First-principles data

Compound & Symmetry & Case & experimental value & Theory & Remark & Result \\
\hline
beta-Si3N4 & P63/m & Sb substituting for Si, 1 in 12 & undoped Si3N4 (Fd-3m): band gap 4.85 eV (powder, soft X-ray emission and absorption) & PBE+D3(BJ) & - & calculated max. energy gap near E$_F$ 1.878 eV; calculated energy gap between occupied and unoccupied states 0.000 eV \\
Li$_2$GaAlO$_4$ & C2/m & Cd atom occupying a Ga lattice site ($\mathrm{Cd_{Ga}}$), 1/4 substitution & - & DFT (PBE) & doubtful: it includes the strain energy of another functional's geometry & energy of substitution 4.65 eV \\
Hf$_2$Sn$_2$S$_3$Se$_5$ & Cm & 2D sheet, 2L & - & r2SCAN+D3(BJ) & - & cleaving energy 0.33 J m-2 \\
Al2BN3 & Cmc21 & - & - & DFT (PBEsol) & - & theoretical density 3.383 g/cm^3; average nearest-neighbour interatomic distance 1.692 angstrom; lattice constant a 8.862 angstrom; b 5.094 angstrom; unit-cell parameter c 4.645 angstrom; average nearest-neighbor distance around Al (CN = 4) 1.890 angstrom \\